First-principles data

1. ordered Mg$_{0.8}$Zn$_{0.2}$O (R$\bar{3}$m, no. 166): SevenNet-l3i5+D3(BJ) (machine-learned potential) shear modulus (Hill average) 94.94 GPa, Young's modulus (Hill average) 236.2 GPa, elastic constant C11 292.6 GPa, elastic constant C12 88.70 GPa, elastic constant C13 81.28 GPa, elastic constant C33 295.9 GPa
2. iridium triantimonide (Im$\bar{3}$, no. 204), cell parameters taken from CoSb$_3$: PBE shear modulus (Hill average) 68.23 GPa, Young's modulus (Hill average) 177.8 GPa, elastic constant C11 269.4 GPa, elastic constant C12 90.76 GPa, elastic constant C44 56.92 GPa
3. ZrHf$_5$C$_6$ (C2/m, no. 12): MACE-MPA-0 (machine-learned potential) shear modulus (Hill average) 200.6 GPa, Young's modulus (Hill average) 487.1 GPa, Poisson's ratio (Hill average) 0.214, longitudinal speed of sound in a polycrystal 6.917 km/s, transverse speed of sound in a polycrystal 4.173 km/s, elastic Debye temperature 589.0 K
4. cubic ruthenium diselenide: LDA shear modulus (Hill average) 104.4 GPa, Young's modulus (Hill average) 259.5 GPa, elastic constant C11 353.7 GPa, elastic constant C12 75.15 GPa, elastic constant C44 85.96 GPa
5. zinc-blende Si$_{0.5}$Ge$_{0.5}$: SevenNet-l3i5 (machine-learned potential) shear modulus (Hill average) 39.86 GPa, Young's modulus (Hill average) 102.4 GPa, energy relative to the wurtzite structure -14.68 meV/atom, Poisson's ratio (Hill average) 0.284, Vickers hardness (empirical estimate) 6.019 GPa, longitudinal speed of sound in a polycrystal 5.882 km/s
6. VTaNbC$_3$ (C2/m, no. 12), C2/m chemical order, 67% hetero-pairs: PET-OMat-S (machine-learned potential) shear modulus (Hill average) 181.2 GPa, Young's modulus (Hill average) 449.9 GPa, Poisson's ratio (Hill average) 0.241, longitudinal speed of sound in a polycrystal 7.506 km/s, transverse speed of sound in a polycrystal 4.383 km/s, elastic Debye temperature 659.1 K
7. Y$_4$ZnP$_4$O (P$\bar{4}$3m, no. 215): SevenNet-0 (machine-learned potential) shear modulus (Hill average) 39.89 GPa, Young's modulus (Hill average) 104.0 GPa, elastic constant C11 132.5 GPa, elastic constant C12 66.23 GPa, elastic constant C44 45.15 GPa
8. ZrS3 (P21/m), on the lattice of TiS3: PBE+D3(BJ) shear modulus (Hill average) 41.67 GPa, Young's modulus (Hill average) 108.3 GPa, Poisson's ratio (Hill average) 0.299
9. β-gallium mononitride: PBEsol shear modulus (Hill average) 105.2 GPa, Young's modulus (Hill average) 265.9 GPa, elastic constant C11 269.8 GPa, elastic constant C12 146.8 GPa, elastic constant C44 150.6 GPa; vs lab value: C11 285 GPa (4.7 K, picosecond acoustics); GaN (F-43m): Young's modulus 293 GPa (film, Berkovich nanoindentation), C12 149 GPa (film, 515 nm, 295 K, surface Brillouin scattering), C44 157.7 GPa (film, 515 nm, 295 K, surface Brillouin scattering); GaN (wurtzite, P63mc): shear modulus 121 GPa (single crystal, indentation)
10. Mo$_5$CrN$_6$ (C2/m, no. 12): SevenNet-0 (machine-learned potential) shear modulus (Hill average) 118.7 GPa, Young's modulus (Hill average) 317.7 GPa
11. rock-salt indium(II) telluride: PET-MAD-S 1.6 (machine-learned potential) shear modulus (Hill average) 14.83 GPa, Young's modulus (Hill average) 39.64 GPa, elastic constant C11 72.26 GPa, elastic constant C12 24.43 GPa, elastic constant C44 10.66 GPa
12. ordered Sc$_{0.8}$Al$_{0.2}$N (I4/mmm, no. 139): PET-OMAD-S (machine-learned potential) shear modulus (Hill average) 166.1 GPa, Young's modulus (Hill average) 390.1 GPa, elastic constant C11 425.3 GPa, elastic constant C12 65.87 GPa, elastic constant C13 102.6 GPa, elastic constant C33 402.9 GPa
13. 4H diamond (C) (P63/mmc): PET-OMAD-S (machine-learned potential) shear modulus (Hill average) 483.7 GPa, Young's modulus (Hill average) 1053 GPa, elastic constant C11 1102 GPa, elastic constant C12 128.0 GPa, elastic constant C13 42.03 GPa, elastic constant C33 1212 GPa; vs lab value: C (diamond, Fd-3m): shear modulus 511.1 GPa (single crystal, unrelaxed, resolved on {111}<110> slip system, from measured elastic constants), Young's modulus 1000 GPa (298 K)
14. hexagonal close-packed iridium: GFN1-xTB (tight binding) shear modulus (Hill average) 71.24 GPa, Young's modulus (Hill average) 192.0 GPa, energy relative to the fcc structure 65.96 meV/atom; vs lab value: Ir (Fm-3m): Young's modulus 517 GPa; Ir (fcc, Fm-3m): shear modulus 210 GPa (298 K, annealed)
15. Nb$_2$TaPdSi$_4$ (Pm, no. 6): PET-OMat-S (machine-learned potential) shear modulus (Hill average) 52.50 GPa, Young's modulus (Hill average) 142.3 GPa, Poisson's ratio (Hill average) 0.356, longitudinal speed of sound in a polycrystal 5.480 km/s, transverse speed of sound in a polycrystal 2.593 km/s, elastic Debye temperature 347.9 K
16. Ga$_3$AlN$_2$P$_2$ (P3m1, no. 156): PET-MAD-S 1.6 (machine-learned potential) shear modulus (Hill average) 65.07 GPa, Young's modulus (Hill average) 164.8 GPa, elastic constant C11 198.3 GPa, elastic constant C12 69.94 GPa, elastic constant C13 66.59 GPa, elastic constant C33 263.8 GPa